Calculated properties

crystal; symmetry; case; functional; result; lab value
At2BrCl5; No. 8; -; rVV10; "hole effective mass mh* harmonically averaged over directions 1.158 m_0; Voigt–Reuss–Hill shear modulus 4.75 GPa; E_VRH 12.85 GPa; maximum zone-centre phonon frequency ω_max of the modelled cell 284.2 cm^-1; mixing energy relative to AtCl3 and AtBr3 in the Cmc21 structure 7.264 meV/atom; ν (Hill average) 0.354"; -
Rh2Sr; No. 194; -; r²SCAN-L; calculated E_gap 0.00 eV; Rh2Sr (C15, Fd-3m): band gap = 0 eV (a metal, no gap)
GaMoO4(110) surface; No. 109; 6.9 Å film; PET-OMat-S (machine-learned potential); surface energy per unit area 0.95 J/m2; -
NaH4AsO5; No. 11; substitutional Si impurity at the As site (Si_{As}), 1 in 4; r²SCAN+D3(BJ); "net spin magnetic moment per cell 1 μB; largest local magnetic moment (spin contribution) 0.659 μB"; -
PdZrAs; No. 194; substitutional Au impurity at the Pd site (Au_{Pd}), 1 in 12; MACE-MPA-0 (machine-learned potential); energy of substitution 1.04 eV; -
Ti7C3N4; No. 166; -; DFT-PBEsol; formation enthalpy -1.53 eV/atom; -
SnLi4O4; No. 63; -; DFT-HSE06; calculated E_gap 4.45 eV; -
silicon carbide; No. 156; substitutional Se impurity at the C site (Se_{C}) (site 5 of 5), 1 in 20; DFT-PBEsol; "calculated maximum bandgap in the neighbourhood of the Fermi energy 0.217 eV; calculated highest occupied to lowest unoccupied eigenvalue gap 0.217 eV"; undoped SiC (4H, P63mc): band gap = 3.26 eV (indirect)
magnesium telluride; No. 160; substitutional As impurity at the Te site (As_{Te}) (site 1 of 3), 1 in 21; DFT-r2SCAN; "calculated maximum bandgap in the neighbourhood of the Fermi energy 2.455 eV; calculated highest occupied to lowest unoccupied eigenvalue gap 0.348 eV"; undoped MgTe (F-43m): band gap = 3.6 eV
Y2ZrAs3; I4/mmm; (001) surface, 16.8 Å film; DFT (LDA); average DOS within approximately ±0.2 eV of the Fermi level 0.358 states/eV per atom; -
Sn2CuNi; No. 51; substitutional Zn impurity at the Ni site (Zn_{Ni}), 1 in 8; DFT (LDA); average DOS within approximately ±0.4 eV of the Fermi level 0.469 states/eV per atom; -
ReMoS3Se; No. 10; nanosheet, 3 layers; DFT-r2SCAN; average DOS within approximately ±0.2 eV of the Fermi level 0.485 states/eV per atom; -
Mn2CoPtNi8; P2/m; neutral Ni-on-Mn antisite, 24-atom cell; DFT-r2SCAN; "average DOS within approximately ±0.4 eV of the Fermi level 0.898 states/eV per atom; spin polarisation in the vicinity of the Fermi level -60.76 %; net spin magnetic moment per cell 28.05 μB; largest local magnetic moment (spin contribution) 3.667 μB"; -
YRhSb; F-43m; -; PBEsol+DMFT; "largest lasting magnetic moment of any d shell in the paramagnetic regime 0.077 μB; max. instantaneous d moment 1.145 μB; mass enhancement factor 1.064"; -
IrNiCu2; P4mm; (110) surface, 5.5 Å film; r²SCAN+rVV10; WF 5.01 eV; -
WN2; P6422; (11-20) surface, 9.7 Å film; r²SCAN+D3(BJ); calculated E_gap 0.00 eV; -